Within PBEsol, Ni4 Pt1 in I4/m (under uniaxial strain of -1.5% in the [110] direction) is found to have a D(E) averaged from about 0.2 eV below to about 0.2 eV above E$_F$ of 1.478 states/eV per atom, a spin polarization ratio near the Fermi energy of -72.75 %, a highest spin moment of any atom of 0.670 Bohr magnetons, a total energy per atom referenced to zero strain of 1.802 meV per atom and an applied uniaxial stress (σ > 0 for tension) of -3.434 GPa.
S6 Sn2 V1 in R$\bar{3}$ was studied in r2SCAN+D3(BJ), where its D(E) averaged from about 0.2 eV below to about 0.2 eV above E$_F$ equals 0.361 states/eV per atom.
Within HSE06, Al6 Ge2 Ru1 in P$\bar{6}$2m is found to have a D(E) averaged from about 0.2 eV below to about 0.2 eV above E$_F$ of 0.216 states/eV per atom.
InGa in Fd-3m was studied in r2SCAN, where its D(E) averaged from about 0.2 eV below to about 0.2 eV above E$_F$ equals 0.441 states/eV per atom.
Within PBEsol, In3 Rh2 in P$\bar{3}$m1 (under uniaxial strain of -2.4% in the [0001] direction) is found to have a D(E) averaged from about 0.2 eV below to about 0.2 eV above E$_F$ of 0.654 states/eV per atom, a total energy per atom referenced to zero strain of 7.535 meV per atom and an applied uniaxial stress (σ > 0 for tension) of -5.565 GPa.
Within PBEsol+SOC, ordered ScTe$_{0.5}$Se$_{0.5}$ in R$\bar{3}$m is found to have a D(E) averaged from about 0.2 eV below to about 0.2 eV above E$_F$ of 0.582 states/eV per atom and a ⟨v$_F$⟩ of 3.187 10⁵ m/s.
Sc5Co4Ni in P4/mmm (+1.6% uniaxial strain along [100]) was studied in PBEsol, where its D(E) averaged from about 0.2 eV below to about 0.2 eV above E$_F$ equals 0.544 states/eV per atom, its spin polarization ratio near the Fermi energy equals 20.29 %, its highest spin moment of any atom equals 0.405 Bohr magnetons, its total energy per atom referenced to zero strain equals 1.176 meV per atom and its applied uniaxial stress (σ > 0 for tension) equals 1.942 GPa.
Within rev-vdW-DF2, Nb8Ga in Fmmm is found to have a D(E) averaged from about 0.2 eV below to about 0.2 eV above E$_F$ of 0.927 states/eV per atom.
Within SG4, Sr4AuGa in P4/mmm is found to have a D(E) averaged from about 0.2 eV below to about 0.2 eV above E$_F$ of 0.905 states/eV per atom.
Within LAK, Cd3 Ir2 in P$\bar{3}$m1 (using the Ir$_2$In$_3$ cell parameters) is found to have a D(E) averaged from about 0.2 eV below to about 0.2 eV above E$_F$ of 0.670 states/eV per atom.
As measured, unstrained SrMnGe (P4/nmm) has an ordered moment of 3.29 μB (powder, for Mn, neutron diffraction). SrMnGe in P4/nmm (+1% uniaxial strain along [001]) was studied in WC, where its D(E) averaged from about 0.2 eV below to about 0.2 eV above E$_F$ equals 0.672 states/eV per atom, its spin polarization ratio near the Fermi energy equals -28.64 % and its highest spin moment of any atom equals 2.215 Bohr magnetons.
Within optB88-vdW, C1 Nb1 in Pm$\bar{3}$m is found to have a D(E) averaged from about 0.2 eV below to about 0.2 eV above E$_F$ of 1.038 states/eV per atom.
Hf1 Zn1 Zr4 in P4/mmm was studied in LAK, where its D(E) averaged from about 0.2 eV below to about 0.2 eV above E$_F$ equals 1.146 states/eV per atom.
Within optB86b-vdW, D022 TaAl$_3$ in I4/mmm is found to have a D(E) averaged from about 0.2 eV below to about 0.2 eV above E$_F$ of 0.169 states/eV per atom and a ⟨v$_F$⟩ of 3.236 10⁵ m/s.
Within PBEsol, Ga2 Pd2 Sc1 Zn1 in P$\bar{3}$m1 (using the ScPd$_2$AgGa$_2$ cell parameters) is found to have a D(E) averaged from about 0.2 eV below to about 0.2 eV above E$_F$ of 0.531 states/eV per atom.
Within HSE06, Ag1 Sc1 Sn1 Zn1 in Pmmm is found to have a D(E) averaged from about 0.2 eV below to about 0.2 eV above E$_F$ of 0.383 states/eV per atom, a ⟨v$_F$⟩ of 7.313 10⁵ m/s, an arithmetic mean of the Voigt and Reuss shear moduli of 40.25 GPa, an E$_{Hill}$ of 103.1 GPa, a Poisson's ratio from the Hill-averaged bulk and shear moduli of 0.281 and a longitudinal wave speed c$_L$ in a polycrystal of 4.291 km/s.
Within rVV10, Pt2 Se5 Te1 Ti1 in Cm is found to have a D(E) averaged from about 0.2 eV below to about 0.2 eV above E$_F$ of 0.219 states/eV per atom.
Cd1 Cu2 Pb1 S2 Se2 in C2 (using the Cu$_2$CdGeS$_2$Se$_2$ cell parameters) was studied in optB88-vdW, where its D(E) averaged from about 0.2 eV below to about 0.2 eV above E$_F$ equals 0.140 states/eV per atom.
Within rMS-RPBEl, HfCrC in P3m1 is found to have a D(E) averaged from about 0.2 eV below to about 0.2 eV above E$_F$ of 0.585 states/eV per atom, a ⟨v$_F$⟩ of 2.619 10⁵ m/s, a spin polarization ratio near the Fermi energy of -31.17 % and a highest spin moment of any atom of 1.968 Bohr magnetons.
Within vdW-DF-cx, Mo1 Ni1 Ru2 in P$\bar{6}$m2 (at 1.5 gigapascals) is found to have a D(E) averaged from about 0.2 eV below to about 0.2 eV above E$_F$ of 1.325 states/eV per atom and a ⟨v$_F$⟩ of 3.081 10⁵ m/s.
Within r2SCAN+SOC, Co3 Ge1 in Pm$\bar{3}$m is found to have a D(E) averaged from about 0.2 eV below to about 0.2 eV above E$_F$ of 1.446 states/eV per atom, a highest spin moment of any atom of 1.680 Bohr magnetons and a largest absolute orbital contribution to an atom's magnetic moment of 0.103 Bohr magnetons.
Within r2SCAN, As1 La2 Pd2 Sn1 in P$\bar{6}$m2 (using the La$_2$Pd$_2$GeAs cell parameters) is found to have a D(E) averaged from about 0.2 eV below to about 0.2 eV above E$_F$ of 0.455 states/eV per atom, an isotropically averaged Drude plasma energy of 3.072 eV, a free-carrier plasma energy in the ab plane of 3.647 eV, a Drude plasma energy ħω_p along the c axis of 1.307 eV, a direction-averaged resistivity scaling figure of merit (ρ$_{0λ}$) of 26.80 10⁻¹⁶ Ω m² and a resistivity–mean free path product in the basal plane of 22.51 10⁻¹⁶ Ω m².
Within PBEsol+SOC, B2 Lu1 Ru2 in I4/mmm is found to have a D(E) averaged from about 0.2 eV below to about 0.2 eV above E$_F$ of 0.602 states/eV per atom.
Within r2SCAN, Ga3 Pt1 Ta2 in R$\bar{3}$m is found to have a D(E) averaged from about 0.2 eV below to about 0.2 eV above E$_F$ of 0.359 states/eV per atom.